Simulation summary

ordered InP<sub>0.25</sub>As<sub>0.75</sub> (R3m); PET-OMat-S+D3(BJ) (machine-learned potential) (remark: without LO-TO splitting); ω<sub>max</sub>(Γ) 306 cm-1
fluorite-type Al<sub>2</sub>Cu (Fm-3m), ε<sub>biax</sub> = -2% in the (001) plane; EAM (force field) (remark: without LO-TO splitting); ω<sub>max</sub>(Γ) 351 cm-1
Y<sub>2</sub>PF<sub>3</sub> (Cmmm), at 4 gigapascals; DFT-r2SCAN (remark: without LO-TO splitting); ω<sub>max</sub>(Γ) 562 cm-1
diamond-cubic Ge (Fd-3m); DFT-r2SCAN (remark: without LO-TO splitting); ω<sub>max</sub>(Γ) 299 cm-1; vs measured: highest zone-centre phonon 300 cm⁻¹ (at room temperature, by Raman spectroscopy, on intrinsic Ge)
potassium arsenite (KAsO<sub>2</sub>) (Pbcm), (100) in-plane biaxial strain of +2%, no out-of-plane cell relaxation; DFT-PBEsol (remark: without LO-TO splitting); ω<sub>max</sub>(Γ) 821 cm-1
Al<sub>7</sub>As<sub>3</sub>PSb<sub>3</sub> (P1); PET-OMat-S+D3(BJ) (machine-learned potential) (remark: without LO-TO splitting); ω<sub>max</sub>(Γ) 408 cm-1
Sr<sub>2</sub>AgAuAs<sub>2</sub> (P-6m2); PET-OMat-S (machine-learned potential) (remark: without LO-TO splitting); ω<sub>max</sub>(Γ) 170 cm-1
SnPdTe<sub>2</sub>S<sub>2</sub> (P2/m); PET-OMat-S (machine-learned potential) (remark: without LO-TO splitting); ω<sub>max</sub>(Γ) 281 cm-1
Na<sub>2</sub>TaNbO<sub>6</sub> (R3), ε<sub>biax</sub> = +3% in the (0001) plane; DFT-PBE (remark: without LO-TO splitting); ω<sub>max</sub>(Γ) 880 cm-1
TiSn<sub>3</sub>S<sub>6</sub>Se<sub>2</sub> (Cm); MACE-MPA-0 (machine-learned potential) (remark: without LO-TO splitting); ω<sub>max</sub>(Γ) 303 cm-1
Cd<sub>5</sub>ZnS<sub>5</sub>Se (P3m1); PET-OMAD-S (machine-learned potential) (remark: without LO-TO splitting); ω<sub>max</sub>(Γ) 300 cm-1
CdHgSSe (R3m), -1% biaxial strain in the (0001) plane; PET-MAD-S 1.6 (machine-learned potential) (remark: without LO-TO splitting); ω<sub>max</sub>(Γ) 256 cm-1